- rhombohedral Br6Na2SnSr in R3, no. 146: HSE06 hybrid DFT (remark: without LO-TO splitting) highest optical phonon frequency at Γ 153 1/cm
- LaYAgZn in F-43m: HSE06 hybrid DFT (remark: without LO-TO splitting) highest optical phonon frequency at Γ 127 1/cm
- tetragonal Al2MoPt in P4/mmm, no. 123, under biaxial strain of -3% in the (001) plane: rev-vdW-DF2 (remark: without LO-TO splitting) highest optical phonon frequency at Γ 357 1/cm
- TaPtS3Se in P3m1: r2SCAN+D3(BJ) (remark: without LO-TO splitting) highest optical phonon frequency at Γ 360 1/cm
- orthorhombic H2IK in Pmmn, no. 59: rVV10 (remark: without LO-TO splitting) highest optical phonon frequency at Γ 4250 1/cm
- zinc blende Si0.5Ge0.5, uniaxial [110] strain of +1.5%: HSE06 hybrid DFT (remark: without LO-TO splitting) highest optical phonon frequency at Γ 422 1/cm; vs observed: Si0.5Ge0.5 (diamond-type random alloy, Fd-3m): highest zone-centre phonon = 490 cm⁻¹ (film, 300 K, Raman scattering)
- double perovskite Sr2AlTaO6 in Fm-3m, -2.4% uniaxial strain along [001]: r2SCAN meta-GGA (remark: without LO-TO splitting) highest optical phonon frequency at Γ 891 1/cm
- In2PAs in P3m1, +2.4% biaxial strain in the (0001) plane, other dimensions held: r2SCAN meta-GGA (remark: without LO-TO splitting) highest optical phonon frequency at Γ 313 1/cm
- rhombohedral Sb2Ta3 in R-3m, no. 166: r2SCAN meta-GGA (remark: without LO-TO splitting) highest optical phonon frequency at Γ 207 1/cm
- monoclinic CuNbO3 in C2/m, no. 12, under biaxial strain of +3% in the (100) plane: DFT (PBEsol) (remark: without LO-TO splitting) highest optical phonon frequency at Γ 879 1/cm
- MAX-phase CGaNb2, under biaxial strain of -1.5% in the (0001) plane: r2SCAN meta-GGA (remark: without LO-TO splitting) highest optical phonon frequency at Γ 647 1/cm
- tetragonal ordered Si0.875Ge0.125 in I-42m, no. 121: DFT (PBEsol) (remark: without LO-TO splitting) highest optical phonon frequency at Γ 500 1/cm
- orthorhombic CsF7LuSc in Amm2, no. 38: r2SCAN meta-GGA (remark: without LO-TO splitting) highest optical phonon frequency at Γ 517 1/cm
- tetragonal Ca3In2O6 in I4/mmm, no. 139: r2SCAN meta-GGA (remark: without LO-TO splitting) highest optical phonon frequency at Γ 689 1/cm
- hexagonal BaCu4La in P6/mmm, no. 191, constrained to the BaLaZn4 lattice: HSE12s (remark: without LO-TO splitting) highest optical phonon frequency at Γ 113 1/cm
- cubic NbVW2 in F-43m, no. 216: HSEsol (remark: without LO-TO splitting) highest optical phonon frequency at Γ 289 1/cm